Simulation summary

CuGaCl4 (Cmmm), under 2 GPa
functional: MACE-MPA-0 (machine-learned potential)
V/N: 21.0 Å^3/atom
measured: CuGaCl4 (P-42c) at ambient pressure: volume 24.90 Å³/atom (288 K, diffraction)

BaCaMg4P4 (P2/m), +3% biaxial strain in the (100) plane
functional: MACE-MPA-0 (machine-learned potential)
V/N: 24.2 Å^3/atom

NaGe5 (P-421m)
functional: MACE-MPA-0 (machine-learned potential)
V/N: 21.8 Å^3/atom

Ba2HfPbO6 (P4/mmm)
functional: DFT (r2SCAN)
formation energy from the elements: -2.78 eV per atom